ZnScGaSe2STe (P1, No. 1) by r2SCAN -> volume 27 Å³ per atom
Ag2CdSnS3Se (Cm) by r2SCAN -> volume 25 Å³ per atom
ordered InAs0.2Sb0.8 (I-4m2, No. 119), lattice parameters set to Ga5AsSb4 values by r²SCAN0 -> calculated electronic band gap 1.8 eV
Mg4S5O3 (R3, No. 146) by r2SCAN -> calculated electronic band gap 2.4 eV
BeAg2I2Br2 (Fmm2, No. 42) by PBEsol -> polycrystalline transverse sound velocity 1.123 km s⁻¹, Debye temperature derived from elastic moduli 120.1 K
CoPdPt2N (P4/mmm, No. 123) by MACE-MPA-0 (machine-learned potential) -> formation energy 0.3 eV/atom
Al2BP2As (P3m1, No. 156), -1.5% (10-10) biaxial strain by HSEsol -> calculated direct gap E_g,dir 1.968 eV
Lu3GaC2F4 (Cm, No. 8) by HSE06 -> calculated electronic band gap 2.1 eV
FrAgF5 (C2/m, No. 12), -1% (010) biaxial strain by HSE06 -> volume 19 Å³ per atom
MgZnSe2 (R3m), at 6 GPa by r2SCAN -> volume 22 Å³ per atom
RbNa2AgO2 (Pnnm, No. 58) by r2SCAN -> unit-cell parameter a 5.643 Å, lattice parameter b 10.04 Å, lattice constant c 3.996 Å, mass per unit volume 3.981 g/cc, average distance from each atom to its closest neighbor 2.257 Å, mean bond length at the O site for 4-fold coordination 2.222 Å
Ag2SiSe3 (Cmc21, No. 36) by PBEsol -> polycrystalline transverse sound velocity 1.627 km s⁻¹, Debye temperature derived from elastic moduli 189.7 K
BaSnF6 (R-3m, No. 166) by HSE06 -> volume 15 Å³ per atom
CoSn4 (Ccce, No. 68) by r2SCAN -> formation energy 0.1 eV/atom
ZrWFe2 (P4/mmm, No. 123) by PBEsol (remark: without LO-TO splitting) -> maximum zone-center phonon frequency (no LO-TO splitting) 218 1/cm
WC-type ZrS by HSE06 -> volume 18 Å³ per atom; vs lab value: ZrS (P4/nmm): volume 19.88 Å³/atom (diffraction)
CaS3 (Aea2, No. 41), lattice parameters set to SrS3 values by HSE06 -> lowest Γ-point phonon frequency excluding acoustic modes (imaginary reported as negative) -53.16 1/cm
CuAgCoBr4 (I-4, No. 82), under uniaxial strain of -1.5% in the [110] direction by HSE06 -> lattice constant c 11.18 Å, mass per unit volume 4.455 g/cc, average distance from each atom to its closest neighbor 2.478 Å, distance from silver to the closest atom in its first coordination shell 2.718 Å, longest center-to-vertex distance in the Ag coordination polyhedron 2.719 Å
Ba2La2O2S3 (C2/m, No. 12) by r2SCAN -> average high-frequency dielectric constant 4.582, orientationally averaged refractive index in the long-wavelength limit 2.140
La5Si (Cmmm) by PBEsol -> lowest Γ-point phonon frequency excluding acoustic modes (imaginary reported as negative) 35.11 1/cm
ZrCu3S4 (P-43m, No. 215) by HSE12s+SOC (remark: doubtful: the average over energy may be far from the value at the Fermi level itself, and can even change the other way) -> density of states within about 0.2 eV of the Fermi energy 0.880 states/eV per atom
CsRbAs2H2 (Cm, No. 8) by r²SCAN+D4 -> calculated electronic band gap 0.8 eV
BiNbO4 (Cmc21, No. 36), +2% biaxial (001) strain at constant perpendicular cell length by PBEsol (remark: without LO-TO splitting) -> maximum zone-center phonon frequency (no LO-TO splitting) 860 1/cm; vs lab value: unstrained BiNbO4 (Pnna): highest zone-centre phonon 894 cm⁻¹ (powder, Raman scattering at room temperature)
ordered In0.6Ga0.4As (I-4m2, No. 119) by WC (remark: doubtful: it includes the strain energy of another functional's geometry) -> formation energy -0.2 eV/atom